PBEsol run on SrCaSc4O8 (Amm2) finished: volume per atom = 12.1 Å³/atom
HSE06 run on Bi2IInS4 (C2/m, #12) finished: computed minimum vertical band gap = 2.349 eV
r2SCAN+rVV10 run on NiSb4Te7 (P-3m1, #164), P = 8 GPa (remark: doubtful: the average over energy may be far from the value at the Fermi level itself, and can even change the other way) finished: DOS near EF (about ±0.4 eV) = 0.425 states/eV per atom
PBEsol run on cubic perovskite BaNbO3 (Pm-3m, #221), P = 2 GPa finished: bulk modulus = 196 GPa
r2SCAN run on S3Y2 (Fddd, #70), -1% biaxial strain parallel to (001) finished: volume per atom = 25.7 Å³/atom; vs measured: unstrained S3Y2 (P21/m): volume = 23.57 Å³/atom (293 K, diffraction)
B1WC run on HfSSe (C2/m), at 3 GPa finished: computed VBM–CBM gap = 1.10 eV
PBEsol run on Br2H4Pb3 (P-3m1, #164) finished: C44 = 3.53 GPa
PBEsol run on Ge2Ti (I4/mmm, #139), in the MoGe2 lattice finished: DOS near EF (about ±0.2 eV) = 0.864 states/eV per atom, Fermi velocity averaged over the Fermi surface = 4.377 10⁵ m/s, C11 = 158.7 GPa, C12 = 170.4 GPa, C13 = 115.7 GPa, C33 = 295.8 GPa
HSE06 run on As3B7Sb4 (R3, #146), -2.4% biaxial strain parallel to (0001) finished: computed minimum vertical band gap = 2.371 eV, mh* (harmonic average over directions) = 0.236 m_e, average in-plane stress (tensile positive) = -8.601 GPa
r2SCAN run on ClNU (P4/nmm, #129), uniaxial strain ∥ [001]: +2% finished: maximum site-projected spin moment = 1.979 μB
HISS run on UCo4Sn (F-43m), +1.5% uniaxial strain along [111], other dimensions held finished: DOS near EF (about ±0.2 eV) = 0.475 states/eV per atom, strain energy = 3.083 meV atom⁻¹, σ (uniaxial, tension positive) = 4.883 GPa
LDA run on Au2CrPd9 (I4/mmm, #139) finished: DOS near EF (about ±0.4 eV) = 1.300 states/eV per atom, degree of spin polarisation around EF = 22.44 %, maximum site-projected spin moment = 2.862 μB
PBEsol run on Li14Mn2O9 (P-3, #147), +3% biaxial strain parallel to (0001) finished: magnetic moment = 0.40 μ_B/atom
HSE06+BSE run on C10H12O8 (P-1, #2) finished: binding energy Eb of the lowest-energy direct exciton = 2.636 eV, EX (lowest bright state) = 2.881 eV
GLLB-SC run on Ca2S6SnZr (P2_1/c, #14) finished: effective mass of electrons = 0.57 m_e
BLYP run on MgS4Se2Zn5 (P3m1, #156), P = 4 GPa finished: mh* (harmonic average over directions) = 0.427 m_e